* orthorhombic PtSi, [010] axis strained uniaxially by +2%: MACE-MPA-0 (machine-learned potential) volume 15.3 Å³/atom; vs lab value: unstrained PtSi (Pnma): volume = 14.79 Å³/atom (diffraction)
* Pb<sub>6</sub>SnTe<sub>7</sub> (space group R-3, #148): PBEsol (remark: doubtful) mean electron effective mass 0.12 m_e
* MgCd4ZnTe6 (space group Cm), +1% biaxial strain in the (001) plane: PBE+D3 computed smallest direct gap 0.893 eV
* HfZnO<sub>3</sub> (space group R32, #155), [0001] axis strained uniaxially by +2.25%: PBEsol mean electron effective mass 0.36 m_e
* CdGa<sub>2</sub>S<sub>4</sub> (space group Cccm, #66): PET-OMat-S (machine-learned potential) (remark: without LO-TO splitting) highest zone-center phonon frequency 391 cm-1; vs lab value: CdGa2S4 (I-4): highest zone-centre phonon = 363 cm⁻¹ (single crystal, room-temperature Raman)
* HfNb<sub>2</sub>GeO<sub>8</sub> (space group Cm, #8): AM05 computed smallest direct gap 1.505 eV
* Ge<sub>2</sub>SSe, 2D form, +2% in-plane uniaxial strain perpendicular to the shortest lattice vector: PBE lowest optical phonon at the zone centre (negative if imaginary) 72.37 cm⁻¹
* WMoB4 (space group P-6m2): PBEsol density 9.879 g/cm³, mean distance to the nearest neighbour 1.932 Å
* Ru<sub>2</sub>Co (space group P-3m1, #164), at the lattice parameters of Ru<sub>2</sub>Pt: r2SCAN density of states within about 0.2 eV of the Fermi level 1.018 states/eV per atom, spin polarisation near the Fermi level -13.20 %, largest spin moment on one atom 2.037 μB
* CoPt<sub>3</sub>Ni<sub>4</sub>Si<sub>8</sub> (space group Pm, #6): PET-OMat-S (machine-learned potential) formation energy -0.54 eV/atom
* AuGaSSe, 2D form: r2SCAN+D3(BJ) (remark: doubtful) work function 5.29 eV
* K<sub>2</sub>MoCl<sub>6</sub> (space group Fm-3m, #225): PBEsol density of states within about 0.2 eV of the Fermi level 0.542 states/eV per atom, spin polarisation near the Fermi level 100 %
* FeCoF<sub>4</sub> (space group Cmmm, #65), uniaxially strained by -2.4% along [010], zero transverse strain: SevenNet-0 (machine-learned potential) (remark: without LO-TO splitting) highest zone-center phonon frequency 457 cm-1
* GaBNP (space group P3m1), at 10 GPa: PBE lattice constant a 3.145 Å, lattice constant c 5.303 Å, density 4.589 g/cm³, mean distance to the nearest neighbour 1.758 Å, shortest distance from B to its first shell of neighbours 1.566 Å, longest distance from B to its first shell of neighbours 1.566 Å
* SmLaSb<sub>2</sub>Te<sub>2</sub> (space group P4mm, #99), under biaxial strain of -1.5% in the (100) plane: PBEsol density of states within about 0.2 eV of the Fermi level 1.462 states/eV per atom, spin polarisation near the Fermi level 84.87 %, largest spin moment on one atom 5.315 μB, energy relative to the unstrained cell 3.713 meV/atom, mean in-plane stress, positive in tension -1.353 GPa
* CdNi<sub>2</sub>O<sub>4</sub> (space group I4<sub>1</sub>/amd, #141): BLYP (remark: doubtful: it includes the strain energy of another functional's geometry) formation energy -1.04 eV/atom
* PbCdF<sub>4</sub> (space group P4/mmm, #123): SevenNet-l3i5 (machine-learned potential) (remark: without LO-TO splitting) highest zone-center phonon frequency 343 cm-1
* PbSrTi<sub>2</sub>O<sub>6</sub> (space group Amm2, #38): revPBE (remark: doubtful) hole mass (harmonic mean over directions) 1.436 m_e
* RuNbO4 (space group I-4m2): PBE (remark: doubtful) spin polarisation near the Fermi level -24.70 %, largest spin moment on one atom 0.236 μB
* NbV<sub>2</sub>O<sub>6</sub> (space group P-3m1, #164): PBE formation energy -2.19 eV/atom
* Mo2SeS3, sheet, -2.4% uniaxial strain along a shortest lattice vector: PBEsol (remark: doubtful) electron affinity 3.78 eV
* B<sub>3</sub>P<sub>2</sub>As (space group I-4m2, #119), [100] axis strained uniaxially by +1%: HSE06@PBE computed band gap 1.75 eV
* Sn<sub>3</sub>SeTe<sub>2</sub> (space group P-3m1, #164): PBE0 (remark: doubtful: the step to a band edge, which was taken from another method's bands, may not hold here) computed band gap 0.33 eV
* Rb<sub>2</sub>GeSe<sub>3</sub> (space group C2/m, #12): PBE hole mass (harmonic mean over directions) 1.566 m_e